| compound | space group | case | method | remark | result | expt. |
|---|---|---|---|---|---|---|
| La-Co compound LaCo | P63/mmc | (0001) in-plane biaxial strain of +0.5% | DFT-r2SCAN | doubtful | total magnetic moment per atom 0.3 μ_B/atom | - |
| hafnium cobalt germanide HfCo4Ge3 | I4/mmm | - | HSEsol | doubtful: it relaxed to a cell whose proportions differ from the given one's by over 8% | total magnetic moment per atom 0.5 μ_B/atom | - |
| Sr2AgO2I | R-3m | on the lattice of Sr2AgO2Br | HSE06+BSE | - | electron–hole binding energy of the lowest direct excitonic state 0.789 eV; first bright exciton energy E_X 3.122 eV; strong-absorption onset (α = 10 μm⁻¹) 3.326 eV; R(589 nm) 15.72 %; index of refraction at 589 nm 2.314 | - |
| C6H6N2O4Se | Cc | in the unit cell of C6H6N2O4S | HSE06+D3 | - | computed band gap E_g 3.8 eV | - |
| C4H10N2O4 | Pccn | +2% biaxial strain in the (010) plane, other dimensions held | r2SCAN+D3(BJ) | doubtful | hole effective mass (harmonic mean over directions) 9.291 m₀ | - |
| AgFe2GaTe4 | C2 | - | PBEsol+DMFT | - | computed band gap E_g 0.0 eV | - |
| strontium manganese tungsten oxide SrMnWO6 | P312 | - | DSH | - | computed band gap E_g 4.5 eV | - |
| β-Li3PO4 | Pmn21 | - | TPSSh | - | computed band gap E_g 7.3 eV | Li3PO4 (Pnma): optical gap 8.37 eV (single crystal, 78 K, optical absorption edge at K = 100 cm-1) |
| Nb-Ru-Co-Ga compound NbRuCoGa | F-43m | - | DFT-HSE06 | - | computed band gap E_g 0.0 eV | - |
| Cu-Ga compound Cu8Ga | I4/mmm | - | DFT-r2SCAN | - | bulk modulus B 157 GPa | - |
| Pd2AuAgSn4 | P-3m1 | on the lattice of Pd2AuCuSn4 | DFT-r2SCAN | - | density of electronic states g(E) within roughly 0.2 eV on either side of the Fermi level 0.351 states/eV per atom | - |
| Ge2H6O2S | Cmcm | [010] axis strained uniaxially by -2.25% | PBEsol+D3(BJ) | - | m_e* 0.77 m₀ | - |
| barium magnesium tin oxide BaMgSn2O6 | R3 | - | MACE-MPA-0 (machine-learned potential) | - | elastic stiffness c44 32.56 GPa; Poisson's ratio from the Hill-averaged bulk and shear moduli 0.302; polycrystalline P-wave velocity 5.452 km/s; speed of sound (shear waves, polycrystal) 2.903 km/s; elastic-constant Debye temperature T_D 403.3 K | - |
| Na2SiSe3 | Cmc21 | (001) in-plane biaxial strain of -1% | DFT-PBEsol | - | mean atomic volume 27 Å³/atom | - |
| gallium aluminum nitride GaAl4N5 | I4/m | [100] axis strained uniaxially by -4.5% | DFT-PBEsol | - | mean atomic volume 8 Å³/atom | - |
| Y-Rh-Ga-Sn compound YRh2GaSn | P4/nmm | - | AM05 | - | density of electronic states g(E) within roughly 0.2 eV on either side of the Fermi level 0.706 states/eV per atom | - |
| NbWRe2Te8 | Pmm2 | - | PET-OMat-S (machine-learned potential) | doubtful: it includes the strain energy of another functional's geometry | formation energy from the elements -0.1 eV atom⁻¹ | - |
| barium strontium tin sulfide Ba2Sr2SnS5 | P1 | P1 configuration, 50% heteroatomic pairs | DFT-PBEsol | - | formation energy from the elements -1.8 eV atom⁻¹ | - |
| strontium scandium gold oxide Sr2ScAuO6 | Fm-3m | - | DFT-PBEsol | - | computed minimum direct band gap 1.628 eV | - |
| La-Fe compound La2Fe17 | R-3m | (0001) in-plane biaxial strain of +2% | DFT-HSE06 | - | total magnetic moment per atom 2.4 μ_B/atom | - |
| Pd-Zn compound PdZn7 | Fm-3m | - | SevenNet-0 (machine-learned potential) | - | elastic stiffness c11 94.84 GPa; elastic stiffness c12 75.96 GPa; elastic stiffness c44 -8.57 GPa | - |
| In4TeS3 | P21 | - | DFT-PBEsol | doubtful: it relaxed to a cell whose proportions differ from the given one's by over 8% | m_e* 0.23 m₀ | - |
| SnAsS3 | C2/m | - | evGW0@r2SCAN | - | computed minimum direct band gap 2.270 eV; median photon energy hν for optical transitions 4.759 eV | - |
| Mn-Ir compound MnIr2 | C2/m | - | DFT-PBEsol | not the ground state; doubtful | mean atomic volume 13 Å³/atom | - |